Computed values

BeCdSeTe (space group Amm2) was studied in DFT-PBEsol, where its electronic density of states near the Fermi level (within about 0.2 eV) equals 0.170 states/eV per atom and its average Fermi velocity equals 4.190 10⁵ m/s. Within HSE06@PBE, vacancy-ordered double perovskite Rb2TeBr6 is found to have a calculated direct gap E_g,dir of 2.934 eV. Within PET-OMat-S (machine-learned potential), vacancy-ordered double perovskite PdRb2I6 (-1.5% strain applied along the [111] axis) is found to have a total energy per atom referenced to zero strain of 0.433 meV/atom and a σ (uniaxial, tension positive) of -0.218 GPa. Within vdW-DF-cx, 1T-TiTe2 (space group P-3m1) is found to have an electronic density of states near the Fermi level (within about 0.2 eV) of 0.467 states/eV per atom and an average Fermi velocity of 4.201 10⁵ m/s. ordered NbW0.5Mo0.5S4 (space group Pmm2) was studied in PBE+D3(BJ), where its wavenumber of the lowest-lying optical phonon at the Brillouin zone centre (negative if imaginary) equals 26.64 cm⁻¹. In experiments on ScF3 (Pm-3m), the highest zone-centre phonon is 520 cm⁻¹ (powder, infrared absorption band). Within CHGNet 0.3.0+D3(BJ) (machine-learned potential), ScF3 (space group Pm-3m) (remark: without LO-TO splitting) is found to have a highest phonon wavenumber at q = 0 (without LO–TO splitting) of 370 cm⁻¹. CoMnSb4 (space group P2/m) was studied in PET-OMat-S (machine-learned potential), where its wavenumber of the lowest-lying optical phonon at the Brillouin zone centre (negative if imaginary) equals 76.68 cm⁻¹. Experiment gives MgSiN2 (Pna21) a band gap of 5.6 eV (X-ray emission and absorption). Within DFT-r2SCAN, orthorhombic MgSiN2 (space group Pna21) is found to have a calculated band gap of 4.75 eV. Within SevenNet-l3i5 (machine-learned potential), Ti2YLaO6 (space group Pm) (remark: doubtful: it relaxed to a cell whose proportions differ from the given one's by over 8%) is found to have an average volume per atom of 13.5 Å³/atom. ordered PtGe0.5Si0.5 (space group Pm) was studied in DFT-PBEsol, where its lattice parameter a equals 5.684 Å, its lattice constant b equals 3.635 Å, its c-axis lattice parameter equals 12.04 Å, its density equals 13.11 g/cc, its avg. NN distance r_NN equals 2.449 Å and its cell angle beta (conventional cell) equals 90.19 deg. InCu3 (space group Pm-3m) (fixed Cu3Ge cell) was studied in DFT-PBEsol, where its elastic modulus C44 equals 106.7 GPa, its VRH Poisson's ratio equals 0.372, its longitudinal wave speed c_L in a polycrystal equals 5.411 km s⁻¹, its polycrystalline transverse sound velocity equals 2.439 km s⁻¹ and its elastic-constant Debye temperature T_D equals 354.1 K. ScAlO3 (space group R-3c) (at 5 GPa) was studied in AM05 (remark: doubtful: the differences between the cells may be largely numerical noise or rounding), where its direction-averaged hole mass m_h (harmonic mean) equals 0.916 m0.